Formula, Symmetry, System, experiment, Theory, Remark, Result
cubic TbYNi4, F-43m, "silver-on-nickel substitution (Ag_Ni), with 25% silver", -, GGA-PBEsol, -, lattice constant a 7.279 Å; mean distance from the doped site to its 6 nearest neighbours 2.575 Å; change in volume per atom 10.06 %
weberite-type La3TaO7, Cmcm, -, -, MACE-MPA-0 (machine-learned potential), -, formation energy -3.6 eV per atom
CuAuSn, I4/mmm, -, -, GGA-PBE, -, density of states within about 0.2 eV of the Fermi level 0.318 states/eV per atom
monoclinic SnPtS2Se2, Pm, "ultrathin sheet, N = 2 layers", -, HSE, doubtful, electron affinity 5.0 eV
orthorhombic Mg5ZnCdSe7, Imm2, "neutral vacancy on the magnesium sublattice (V_Mg) (site 3 of 5), 28-atom simulation cell, with respect to the elemental phases", -, GGA-PBEsol, -, formation energy 4.1 eV
Al6SbP2As3, P31m, "(10-10) surface, 6.0 Å film", -, GGA-PBEsol, -, ionization potential 5.4 eV
hexagonal WMoSe4, P-6m2, "neutral vacancy on the selenium sublattice (V_Se) (next to 3 Mo), 24-atom simulation cell, with respect to the elemental phases", -, GGA-PBE, doubtful: it includes the strain energy of another functional's geometry, formation energy 2.6 eV
orthorhombic Al2SeS, Pmn2_1, "neutral selenium on the sulfur site (Se_S), 32-site supercell", -, GGA-PBE, -, mean outward shift of the defect site's first shell of neighbours 0.085 Å; largest shift of a host atom 0.106 Å
orthorhombic In2SiGeO7, Imma, -, -, SevenNet-0+D3(BJ) (machine-learned potential), -, elastic Debye temperature 544.7 K
vacancy-ordered double perovskite Rb2SnCl6, -, -, "a = 10.02 Å (single crystal, 105 K, single-crystal X-ray diffraction)", GGA-PBEsol, -, lattice constant a 10.10 Å; density 3.237 g/cm³; mean distance to the nearest neighbour 2.699 Å; mean distance from Rb to its 12 nearest neighbours 3.572 Å
trigonal ScZr, P3m1, "tungsten-on-scandium substitution (W_Sc) (site 2 of 5), with 20% tungsten", -, GGA-PBE, -, density of states within about 0.4 eV of the Fermi level 1.383 states/eV per atom
(110)-oriented 3C-SiC surface, F-43m, H-capped slab of thickness 7.7 Å, "bulk SiC (3C, F-43m): band gap 2.2 eV (bulk)", r²SCAN+D3(BJ), -, theoretical band gap 2.5 eV
(100)-oriented monoclinic Cu3In2AlO6 surface, C2/m, film thickness 21.1 Å, -, SCAN, -, theoretical smallest direct gap 0.444 eV
tetragonal Mg2SnZnO4, I4mm, -, -, SevenNet-l3i5 (machine-learned potential), -, volume 12 Å³ per atom
α-Si3N4, -, "sulfur-on-nitrogen substitution (S_N) (site 4 of 4), site fraction 1/16", -, r²SCAN, doubtful: it includes the strain energy of another functional's geometry, substitution energy 5.3 eV
orthorhombic TlI, -, "ultrathin sheet, number of layers: 1", bulk TlI (Cmcm): band gap 2.8 eV, HSE06@PBE, -, theoretical smallest direct gap 3.380 eV